Calculated properties

Task: estimate the DD-r²SCANH with spin-orbit coupling result for defect chalcopyrite CdIn2Te4.
Answer: calculated electronic band gap 1.6 eV
Experiment gives it a band gap of 1.15 eV (indirect).

Q: What does HSE06 give for K2ZnZrSeS3 [Cm]?
A: The calculated E_g^dir is 1.97 eV and the calculated band-gap energy (incl. SOC) is 1.96 eV.

Q: What does r²SCAN+rVV10 give for Ba3TaAs3Se [R3m]?
A: The net magnetization is 0.0 μ_B/atom.

Q: What does the study of doping limits (r²SCAN, against HSE06's band edges) give for alpha-GeTe [R3m]?
A: The p-type Fermi-level pinning energy above the valence-band maximum is -0.41 eV and the E_CBM − E_pin for n-type doping is 0.69 eV.

Task: estimate the RPBE result for the (0001) surface of Y5Ru3 [P63/mcm] (remark: on (0001), C next to Ru and Y, H to Ru).
Answer: dissociative adsorption barrier of gas-phase CH4 (RPBE) 0.66 eV and E_TS for CH4 dissociation in RPBE 0.66 eV

Q: What does r²SCAN+rVV10 give for Li4CdZnIn4Se4S6 [P21/m]?
A: The ρ is 4.09 g/cm³, the formation energy with respect to competing phases is 32 meV/atom and the energy of cohesion is 3.48 eV per atom.

Task: estimate the r2SCAN result for Ni2BeSi [Pmn21].
Answer: bulk modulus B 208 GPa

Task: estimate the r²SCAN+U result for NaCa5Cr4Si5O20(AsO4) [I-4c2].
Answer: modulus of rigidity 90 GPa and Young modulus 225 GPa

Task: estimate the HSE06 result for CdZn2BeTe4 [I-42m].
Answer: calculated E_g^dir 2.51 eV

Q: What does r2SCAN give for ThW2 [Fd-3m]?
A: The formation enthalpy is 0.2 eV per atom.

Q: What does HSE06 give for zinc-blende AlAs [F-43m]?
A: The calculated E_g^dir is 2.87 eV.
As measured, AlAs (F-43m) has a smallest direct gap of 3.1 eV (zincblende, low temperature).

Task: estimate the HSE06 result for BaPbO2 [P21/c].
Answer: calculated electronic band gap 2.9 eV

Task: estimate the r2SCAN result for GeAs [C2/m].
Answer: ρ 4.63 g/cm³ and energy of cohesion 3.43 eV per atom
In the lab, GeAs (C2/m) shows a density of 5.37 g/cm³ (SiAs type, directly measured density).

Task: estimate the r2SCAN result for Zn2GeSiAs4 (110) [I-4].
Answer: surface energy σ 0.7 J m-2

Q: What does HSE06 give for PbCd3Si2O9 [P21/c]?
A: The calculated electronic band gap is 2.2 eV.

Task: estimate the r2SCAN result for Tl2Ga2SeS3 [C2/c].
Answer: bulk modulus B 31 GPa

Q: What does r2SCAN give for Zn3BN3 [P4/mmm]?
A: The net magnetization is 0.0 μ_B/atom.

Q: What does r²SCAN (on a learned potential's structures, which DFT didn't relax again where its forces were small, with any size correction from that potential's own relaxations) give for α-SrSiO3 [C2/c] (ion: Cu, by: interstitial, directions: 1)?
A: The E_m (Cu_i, lowest-barrier path) is 0.89 eV.

Task: estimate the r2SCAN result for the (100) surface of PtIn [P213].
Answer: meta-GGA (r2SCAN) adsorption energy for *H -0.35 eV, meta-GGA (r2SCAN) adsorption energy for *S -0.74 eV and E_ads(H) − E_ads(S) (r2SCAN) 0.39 eV

Task: estimate the HSE06 result for LiBO2 [P3121].
Answer: calculated E_g^dir 9.79 eV
Experiment gives LiBO2 (P21/c) an optical gap of 7.56 eV (vacuum-UV transmission cutoff).

Q: What does r²SCAN+rVV10 give for Sb4Si3O12 (100) [I-43d]?
A: The surface energy σ is 1.1 J m-2.

Task: estimate the r2SCAN result for Nb3Bi [Pm-3n].
Answer: volume 19 A^3/atom

Q: What does r2SCAN give for beta-ZrSb2?
A: The bulk modulus B is 91 GPa.

Task: estimate the r²SCAN+rVV10 result for the (110) surface of BaLaBiBeS5 [P212121].
Answer: surface energy σ 0.7 J m-2